First-principles data

At the r2SCAN level, Co6NiP4 (space group P-6m2) shows a V/N of 10.7 Å³/atom.

At the r2SCAN level, FrIF6 (space group R-3) shows a V/N of 19.9 Å³/atom.

According to r²SCAN+rVV10, Fr2LiSmI6 (space group Fm-3m) has a V/N of 43.0 Å³/atom.

At the r²SCAN+rVV10 level, Cs2NbSeS2 (space group C2/m) shows a V/N of 36.1 Å³/atom.

At the r2SCAN level, SrYCuS3 (space group Pnma) shows a V/N of 21.8 Å³/atom.

As measured, Cu2OCl2 (Fddd) has a volume of 17.38 Å³/atom (diffraction). According to r²SCAN+U, Cu2OCl2 (space group Fddd) has a V/N of 17.6 Å³/atom.

At the r²SCAN+rVV10 level, C14H15ClHg2I2N2OS (space group P-1) shows a V/N of 12.9 Å³/atom.

At the r²SCAN+U level, LaCrTaO6 (space group P-31c) shows a V/N of 13.2 Å³/atom.

At the r2SCAN level, Sc6RhSn2 (space group P-62m) shows a V/N of 22.4 Å³/atom.

At the r2SCAN level, BaTiP2S8 (space group P-3) shows a V/N of 22.2 Å³/atom.

According to r²SCAN+rVV10, KTlWSe4 (space group P21/m) has a V/N of 31.0 Å³/atom.

At the r²SCAN+rVV10 level, KPSe2S (space group Immm) shows a V/N of 27.6 Å³/atom.

At the r2SCAN level, Au6InO8Cl (space group Fm-3m) shows a V/N of 15.2 Å³/atom.

At the r²SCAN+rVV10 level, K2Cu2Cl5 (space group Ima2) shows a V/N of 24.4 Å³/atom.

At the r2SCAN level, MnCrN2 (space group I-42d) shows a V/N of 11.1 Å³/atom.

According to r2SCAN, LaEuPd4P4 (space group P4/mmm) has a V/N of 17.4 Å³/atom.

According to r2SCAN, Ba4PaRu3O12 (space group Cm) has a V/N of 14.7 Å³/atom.

According to r²SCAN+rVV10, C26H26O8 (space group P-1) has a V/N of 9.0 Å³/atom.

At the r2SCAN level, Y6TeSe3S2 (space group C2/m) shows a V/N of 23.9 Å³/atom.

According to r2SCAN, Ga12Al6Sn (space group R-3m) has a V/N of 18.6 Å³/atom.

According to r2SCAN, ZrCu3Zn9 (space group C2/m) has a V/N of 13.9 Å³/atom.

According to r²SCAN+U, Tl4WF7 (space group C2/m) has a V/N of 20.7 Å³/atom.

At the r2SCAN level, CuSnAsS4 (space group Imma) shows a V/N of 20.2 Å³/atom.

According to r²SCAN+rVV10, C26H32N2 (space group P-1) has a V/N of 8.2 Å³/atom.